Computed values

Ta (Im-3m), -1% biaxial strain in the (001) plane
functional: DFT (PBE)
calculated bandgap energy: 0.0 eV
experiment: unstrained Ta (Im-3m): band gap 0 eV (a metal, no gap)

rock-salt NaCl (Fm-3m), at 8 GPa
functional: GW (G0W0@PBE)
calculated bandgap energy: 8.9 eV
experiment: NaCl (rock-salt, Fm-3m) at ambient pressure: band gap 8.5 eV (approximate)

NaBiS2 (R-3m)
functional: DFT-LDA
calculated bandgap energy: 1.3 eV
experiment: NaBiS2 (alloy, Fm-3m): band gap 1.4 eV (nanostructure, optical absorption)

zinc-blende ZnO, +0.75% isotropic strain within the (001) plane
functional: PW91
calculated bandgap energy: 0.7 eV
experiment: unstrained ZnO (zinc blende, F-43m): band gap 3.27 eV

Pt2Cu (P-3m1)
functional: DFT-LDA
calculated bandgap energy: 0.0 eV

KH (#225)
functional: DFT (PBE)
calculated bandgap energy: 3.4 eV

rhombohedral Al4C3 (#166), +2.4% axial strain in the [0001] direction
functional: DFT (PBEsol)
calculated bandgap energy: 1.2 eV
experiment: unstrained Al4C3 (R-3m): band gap 3.0 eV (approximate value)

TaGaN2 (P3m1)
functional: HSE06+D3(BJ)-ATM
calculated bandgap energy: 0.0 eV

AgGaTe2 (I-42d), on the lattice of AgInTe2
functional: DFT (PBE)
calculated bandgap energy: 0.0 eV
experiment: unstrained AgGaTe2 (chalcopyrite, I-42d): band gap 1.32 eV (300 K)

fluorite-type SrCl2
functional: HSE06@PBE
calculated bandgap energy: 6.7 eV
experiment: band gap 7.5 eV (Cl K and L2)

NaTlO2 (#166)
functional: PBEsol+D3(BJ)
calculated bandgap energy: 0.7 eV

HfPtSi (#216), -1.5% isotropic strain within the (111) plane
functional: PBE0@PBE
calculated bandgap energy: 2.2 eV